PBEsol gives Pb3HfTi2S9 (Cmmm) a ΔH$_f$ of -0.88 eV/atom. Experiment gives W (Im-3m) a volume of 15.85 Å³/atom (298 K, diffraction). LDA predicts that cubic W (Im$\bar{3}$m, no. 229) has a mean atomic volume of 15.5 A^3/atom. PBEsol+D3 gives CdZn3S2Se2 (Cmm2) a hole eff. mass (directional harmonic avg.) of 0.300 m0. PBEsol gives CaZn2Ga2 (P4/nmm) a theoretical density of 5.544 g/cm^3, an avg. NN distance r$_{NN}$ of 2.632 angstrom, a lattice constant a of 4.124 angstrom, a c of 10.93 angstrom and a mean first-shell distance ⟨R⟩ for the Ga site of 2.544 angstrom. PBE predicts that tetragonal Ti$_3$Hf$_2$C$_2$N$_3$ (I4/mmm, no. 139) ((001)-plane biaxial strain: +2.4%, cell clamped out of plane) has a near-Fermi-level density of states (DOS, window half-width ≈ 0.2 eV) of 0.381 states/eV per atom, an energy relative to the unstrained structure of 21.62 meV/atom and a mean in-plane stress σ$_∥$ (positive = tensile) of 12.71 GPa. Experiment gives AlN (wurtzite, P63mc) at ambient pressure a band gap of 6.28 eV (300 K). PW91 predicts that rock-salt AlN (under 3 GPa pressure) has a calculated VBM–CBM gap of 4.57 eV. Stillinger-Weber (force field) gives monoclinic CdHg$_2$Zn$_5$S$_8$ (Pm, no. 6) a mean atomic volume of 21.7 A^3/atom. CHGNet 0.3.0 (machine-learned potential) gives rhombohedral MnTi$_2$SnO$_6$ (R3, no. 146) a bulk modulus K of 113 GPa. When unstrained BaNiS2 (P4/nmm) is measured, a = 4.44, c = 8.912 Å (300 K, synchrotron powder XRD). When unstrained BaNiS2 (tetragonal, P4/nmm) is measured, the density is 4.93 g/cm³ (single crystal, from cell volume, X-ray). PBE predicts that tetragonal BaNiS$_2$ (P4/nmm, no. 129) (ε_[001] = -1%, uniaxial) has a lattice constant a of 4.428 angstrom, a c of 8.894 angstrom, a theoretical density of 4.954 g/cm^3, an avg. NN distance r$_{NN}$ of 2.521 angstrom, a minimum distance from Ni to its nearest neighbors of 2.297 angstrom and a longest Ni bond length in the first coordination shell of 2.339 angstrom. In experiments on Sn (I41/amd), the volume is 27.06 Å³/atom (298 K, diffraction). rev-vdW-DF2 predicts that bcc Sn (Im$\bar{3}$m, no. 229) has a mean atomic volume of 27.2 A^3/atom. PBE gives cubic K$_3$Bi (Fm$\bar{3}$m, no. 225) a CBM effective mass of 0.05 m0. HSE06@PBE gives cubic Rb$_4$SeS$_4$ (P$\bar{4}$3m, no. 215) (+4.5% [110]/[001] shear strain) a calculated minimum vertical band gap of 1.866 eV.